Calculated properties

ordered Hg0.5Zn0.5Se (space group P3m1, #156) by MACE-MPA-0+D3(BJ) (machine-learned potential) (remark: without LO-TO splitting) → ω_max(Γ) 225 1/cm
SnHgS2 (space group R-3m, #166) by LDA → elastic constant C13 62.16 GPa, elastic constant C33 105.5 GPa, elastic constant C44 12.56 GPa, ν (Hill average) 0.416, vL (polycrystal) 3.584 km/s, transverse sound velocity vt of the polycrystalline aggregate 1.359 km/s
ordered In0.75Ga0.25P (space group Amm2, #38), at the lattice parameters of In3GaAs4 by B3LYP → calculated band-gap energy 1.16 eV [lab value: In0.75Ga0.25P (P63mc): band gap 1.6 eV (nanostructure, 10 K, photoluminescence assigned to band-to-band emission)]
W2Mo2STe7 (space group Cm) by GGA-PBE → calculated band-gap energy 0.57 eV
Sr2RuPbO6 (space group I4/m, #87) by r²SCAN (remark: doubtful: it includes the strain energy of another functional's geometry) → E_f -1.95 eV per atom
CdIn2SiO6 (space group P-6m2) by GGA-PBEsol → lattice constant a 3.460 Å, c lattice constant 12.27 Å, density 6.083 g/cm^3, mean distance to the closest neighbouring atom 1.941 Å
TiMoTe4 (space group P2_1/m, #11), ε_biax = +3% in the (001) plane by SCAN → near-Fermi-level density of states (DOS, window half-width ≈ 0.4 eV) 0.403 states/eV per atom
Hf2MoN3 (space group Immm, #71) by r²SCAN → near-Fermi-level density of states (DOS, window half-width ≈ 0.2 eV) 0.365 states/eV per atom
MgAg2SiSe4 (space group I-4, #82) by GGA-PBEsol → E_f -0.49 eV per atom
YScIn2N4 (space group Fmmm, #69), +1.5% uniaxial deformation along [010] by GGA-PBE → cell volume per atom 13.2 Å3/atom
NbSiC2 (space group P3m1) by PET-OMAD-S (machine-learned potential) → B0 197 GPa
TiSi3O8 (space group P3m1), +4.5% biaxial strain in the (10-10) plane by HSE → calculated min. direct gap 5.515 eV